CuAu-ordered InGaSb2 by PET-OMat-S (machine-learned potential) -> min. optical phonon freq. at Γ (imag. as negative) 41.23 cm-1
CoRuSi4 [I41/amd] by PW91 (remark: doubtful: it includes the strain energy of another functional's geometry) -> E_f -0.31 eV per atom
CrTi6C4Si [P-6m2] by PBE -> mean atomic volume 12.2 Å³ per atom
TaSiC2 [Pm], uniaxially strained by -1.5% along [001] by CHGNet 0.3.0 (machine-learned potential) -> energy difference ΔE with respect to the unstrained lattice 0.543 meV atom⁻¹, uniaxial stress σ (positive in tension) -1.159 GPa
InS, nanosheet by PBE -> CBM depth below vacuum 4.47 eV
NiPdPt2Co4O8 [C2/m] by PBE -> calculated energy gap 0.00 eV
Mn3Co3Sn2 [Amm2], -3% biaxial strain in the (001) plane by CHGNet 0.3.0 (machine-learned potential) -> energy difference ΔE with respect to the unstrained lattice 7.152 meV atom⁻¹, average in-plane normal stress (+ tensile, − compressive) -2.467 GPa
M'-LuTaO4, uniaxially strained by +2% along [010] by PBEsol -> harmonic average of the effective mass of holes over crystal directions 1.808 m0, energy difference ΔE with respect to the unstrained lattice 1.278 meV atom⁻¹, uniaxial stress σ (positive in tension) 1.724 GPa
TiSn3S4Se4 [P3m1], uniaxially strained by -1% along [0001] by PBE+D3(BJ) -> average transverse strain 0.099 %
Mg4CdZnO6 [P2/m], 12 GPa by SevenNet-0+D3(BJ) (machine-learned potential) -> mean atomic volume 9.5 Å³ per atom
NbNi2In [P4/mmm] by PET-OMat-S (machine-learned potential) -> E_f -0.13 eV per atom
ZrGe2SiO8 [C2] by rigid-ion Morse (force field) -> mean atomic volume 19.4 Å³ per atom
InTe [P63/mmc] by LDA -> mean atomic volume 33.7 Å³ per atom; vs experiment: InTe (Fm-3m): volume 29.22 Å³/atom (diffraction)
Pd2Ni2GeSi3 [Pm], -1.2% equibiaxial strain in (010) by MACE-MPA-0 (machine-learned potential) -> mean atomic volume 13.8 Å³ per atom
Ni3Pd [Fm-3m], 8 GPa by LDA -> electronic DOS in a window of about ±0.2 eV centered on the Fermi energy 1.837 states/eV per atom, degree of spin polarisation around E_F -36.91 %, maximum site-projected spin moment 0.482 Bohr magnetons
LaF3 [Pnma], uniaxially strained by -1% along [100] by PBE -> energy difference ΔE with respect to the unstrained lattice 0.417 meV atom⁻¹, uniaxial stress σ (positive in tension) -0.921 GPa